Computed values

D022 TaPd3 in I4/mmm by r2SCAN+D4 => heat of formation -0.49 eV per atom; vs measured: formation enthalpy -144.4 kJ/mol, or -0.3742 eV/atom (direct synthesis calorimetry at 1473 K)
BaGa2Ge2O8 in #14 by B3LYP => heat of formation -2.20 eV per atom
AlB2-type CrB2 in #191 by BEEF-vdW => heat of formation -0.36 eV per atom; vs measured: formation enthalpy -31 kcal/mol (C32, hexagonal)
Ni3Sn-type Mg3Cd by AM05 => heat of formation -0.08 eV per atom; vs measured: formation enthalpy -22.6 kJ/mol for Mg3Cd (DO19)
CsPbI2Br in #62 by optB86b-vdW => heat of formation -1.14 eV per atom
Rb3Ta2AsS11 in #9 by revPBE+D3 => heat of formation -0.89 eV per atom
C15 ZrZn2 in Fd-3m by vdW-DF2 => heat of formation -0.20 eV per atom; vs measured: formation enthalpy -148 kJ/mol (298 K)
Na2CdGe2Se6 in Cc by vdW-DF-cx => heat of formation -0.57 eV per atom
defect chalcopyrite ZnGa2S4 in #82 by r2SCAN-L => heat of formation -0.85 eV per atom
Fe3Al2Si4 in #63 by LAK => heat of formation 0.00 eV per atom
orthorhombic PdSe2 by DFT (PBE) => heat of formation -0.29 eV per atom
chalcopyrite AgAlTe2 by revPBE => heat of formation -0.39 eV per atom
Na2SO3 in #147 by HSE06+D3 => heat of formation -1.82 eV per atom; vs measured: formation enthalpy -1090 kJ/mol (trigonal, 298 K)
Th2S3 in #62 by PET-OMATPES (a learned potential that was trained on r2SCAN), at its own relaxed structure and not DFT's => heat of formation -2.23 eV per atom; vs measured: formation enthalpy -258.6 kcal/mol (298 K, solution calorimetry)
Tl6SI4 in #128 by HSE06+D3 => heat of formation -0.60 eV per atom; vs measured: formation enthalpy -595.1 kJ/mol (298 K, EMF)
L12 Zr3Al by rVV10 => heat of formation -0.29 eV per atom